Computed values

cubic dititanium carbide; DFT-r2SCAN; volume per atom: 13.4 Å^3/atom
Ba3HfSn2O9 [P4/mmm], under uniaxial strain of -0.5% in the [110] direction; DFT-PBEsol; volume per atom: 14.1 Å^3/atom
SnGeSi4O12 [C2], (001) plane strained biaxially by +1%; PET-OMat-S (machine-learned potential); volume per atom: 14.5 Å^3/atom
Sc2InAlO6 [R3]; MACE-MPA-0+D3(BJ) (machine-learned potential); volume per atom: 11.2 Å^3/atom
cubic caesium lead fluoride [Pm-3m]; WC; volume per atom: 22.5 Å^3/atom [experimental value: volume = 21.77 Å³/atom (diffraction)]
h-boron nitride; DFT (LDA); volume per atom: 8.8 Å^3/atom [experimental value: volume = 9.04 Å³/atom (diffraction)]
BiGa2AlP4 [Pm]; DFT-PBE; volume per atom: 23.2 Å^3/atom
GeSn7 [P-43m]; GFN1-xTB (tight binding); volume per atom: 32.7 Å^3/atom
Sr2CoTeO6 [I4/m]; PET-OMat-S (machine-learned potential); volume per atom: 13.0 Å^3/atom
WC-type tantalum(III) nitride, (0001) plane strained biaxially by -3%; DFT-PBEsol; volume per atom: 10.1 Å^3/atom [experimental value: unstrained TaN (P-6m2): volume = 10.78 Å³/atom (diffraction)]
SnZn4O5 [R3m]; DFT-PBEsol; volume per atom: 12.8 Å^3/atom
B2 LuAu [Pm-3m], +3% biaxial strain in the (001) plane; DFT-PBEsol; volume per atom: 21.6 Å^3/atom [experimental value: unstrained LuAu (Pm-3m): volume = 21.35 Å³/atom (diffraction)]
MgAl2 [Cmcm]; PET-OMat-S (machine-learned potential); volume per atom: 18.3 Å^3/atom
CeScSi-type GdTiGe, (001) plane strained biaxially by -2%; DFT-PBEsol; volume per atom: 20.1 Å^3/atom [experimental value: unstrained GdTiGe (I4/mmm): volume = 21.33 Å³/atom (diffraction)]
Heusler TiCo2Sn [Fm-3m]; DFT-PBEsol; volume per atom: 13.5 Å^3/atom [experimental value: volume = 13.91 Å³/atom (diffraction)]
Ca2SbPO6 [Fm-3m]; DFT-PBE; volume per atom: 12.2 Å^3/atom
GeSb2SeTe3 [R3m], -0.75% uniaxial strain along [11-20]; optB88-vdW; volume per atom: 31.4 Å^3/atom
La3Mn2Co7Ga6 [Cmmm]; DFT-PBE; volume per atom: 16.1 Å^3/atom
In2Al5 [C2/m], +1% biaxial strain in the (100) plane; DFT (LDA); volume per atom: 19.0 Å^3/atom
CuIn4AuSn4 [C2], +1.5% biaxial strain in the (001) plane; DFT-PBEsol; volume per atom: 24.0 Å^3/atom
PdNiGeSi [Pmn21]; DFT-PBE; volume per atom: 14.5 Å^3/atom
cobalt monoboride [Pnma], under uniaxial strain of -1.2% in the [100] direction; DFT-PBEsol; volume per atom: 7.5 Å^3/atom [experimental value: unstrained CoB (Pnma): volume = 7.86 Å³/atom (diffraction)]
CaCdSn2 [P4/mmm]; DFT-PBE; volume per atom: 26.3 Å^3/atom
rock-salt CdTe [Fm-3m], +0.5% biaxial strain in the (001) plane; DFT-PBEsol; volume per atom: 27.0 Å^3/atom [experimental value: unstrained CdTe (F-43m): volume = 34.01 Å³/atom (diffraction)]